Computed values

PBE gives a sheet of PbC2O4 in P-1 (1 layer) a calculated E_g of 3.00 eV.
PBE+D4 predicts that the (11-20) face of ordered Cd0.5Zn0.5S in P3m1, No. 156 (5.9 Å thick film) has a calculated E_g of 2.37 eV.
SCAN predicts that Sn2SiGeO8 in Immm, No. 71 has a calculated E_g of 2.19 eV.
HSE06 gives the (10-10) face of ordered Mg0.5Zn0.5Se in P6_3mc, No. 186 (7.2 Å thick film) a calculated E_g of 2.84 eV.
WC gives Nb4W8TaMo in Amm2, No. 38 a calculated E_g of 0.00 eV.
PBE gives a slab cut parallel to the (001) plane of NiSi (~9 Å thick) a calculated E_g of 0.00 eV.
HSE06 gives the (11-20) face of CdHgSSe in R3m, No. 160 (6.5 Å thick film) a calculated E_g of 1.99 eV.
RPBE predicts that the (010) surface of Ni2PAs in C2/m (8.7 Å film) has a calculated E_g of 0.00 eV.
HSE03 gives Ga5AlN3As3 in Pm, No. 6 a calculated E_g of 0.00 eV.
r2SCAN predicts that γ-P3N5 has a calculated E_g of 3.24 eV. Measurements on P3N5 (amorphous) find an optical gap of 5.1 eV (film, approximate value).
PBE predicts that the (001) surface of Hf2ZrC3 in Immm (14.7 Å film) has a calculated E_g of 0.00 eV.
vdW-DF-cx gives Ba6SnSiO10 in I-42m a calculated E_g of 1.91 eV.
PBEsol predicts that the (10-10) face of MgYAg in P-62m, No. 189 (6.5 Å thick film) has a calculated E_g of 0.00 eV.
r2SCAN predicts that the (10-10) face of PdTe2 in P-3m1, No. 164 (14.2 Å thick film) has a calculated E_g of 0.00 eV. In the lab, bulk PdTe2 (P-3m1) shows a band gap of 0 eV (a metal, no gap).
PBE0+D3(BJ) predicts that NaY2CuS4 in Cmcm, No. 63 has a calculated E_g of 2.55 eV.
PBE+rVV10L gives the (10-10) face of AlCu in R-3m, No. 166 (7.1 Å thick film) a calculated E_g of 0.00 eV. When bulk AlCu (body-centered orthorhombic) is measured, the band gap is 0 eV (metallic, no gap).
PBE gives the (11-20) face of PdSe in P6_3/mmc, No. 194 (7.6 Å thick film) a calculated E_g of 0.00 eV. As measured, PdSe (B34, P42/m) has a band gap of 0.2 eV (polycrystal, thermal gap, n-type).
HSE06@PBE predicts that InGa5P3Sb2As in Pm, No. 6 has a calculated E_g of 0.98 eV.
revTPSS gives the (11-20) surface of wurtzite CdSe in P63mc (4.3 Å film) a calculated E_g of 2.36 eV. In the lab, bulk CdSe (P63mc) shows a band gap of 1.7 eV (300 K).
HSE06@PBE gives YLuSi2O7 in C2, No. 5 a calculated E_g of 6.64 eV.
GLLB-SC predicts that a sheet of 1T-HfS2 in P-3m1 (1 layer) has a calculated E_g of 2.33 eV. In the lab, bulk HfS2 (P-3m1) shows a band gap of 1.96 eV.
LDA predicts that the (11-20) face of Hg2ZnS2Se in P3m1, No. 156 (8.3 Å thick film) has a calculated E_g of 0.92 eV.
PBEsol gives ordered Sn0.25Ge0.75 in Cc, No. 9 a calculated E_g of 0.00 eV.
PW91 predicts that the (11-20) face of AgAuSSe in R3m, No. 160 (4.0 Å thick film) has a calculated E_g of 0.00 eV.
mBJ gives NaBiS2 in I4_1/amd, No. 141 a calculated E_g of 1.31 eV. Experimentally, NaBiS2 (alloy, Fm-3m) has a band gap of 1.4 eV (nanostructure, optical absorption).
r2SCAN gives the (110) face of chalcopyrite CuGaS2 (9.4 Å thick film) a calculated E_g of 1.76 eV. When bulk CuGaS2 (chalcopyrite, I-42d) is measured, the band gap is 2.4 eV (300 K).
HSE03 predicts that the (010) face of ZnSnPAs in Cc, No. 9 (12.3 Å thick film) has a calculated E_g of 0.99 eV.
r2SCAN gives the (010) face of ZnAsS in Pnma, No. 62 (5.5 Å thick film) a calculated E_g of 0.00 eV.
PBEsol gives the (110) face of Li4C2PN3 in Amm2, No. 38 (6.0 Å thick film) a calculated E_g of 3.04 eV.
PBEsol gives ordered Sn0.25Ge0.75Te in Cm, No. 8 a calculated E_g of 0.27 eV.
r2SCAN gives the (010) surface of PdNiGeSi in Pmc21 (11.9 Å film) a calculated E_g of 0.00 eV.
HSE06@PBE gives the (001) face of ordered Ge0.4Si0.6 in C2/m, No. 12 (H-terminated 10.6 Å slab) a calculated E_g of 1.92 eV.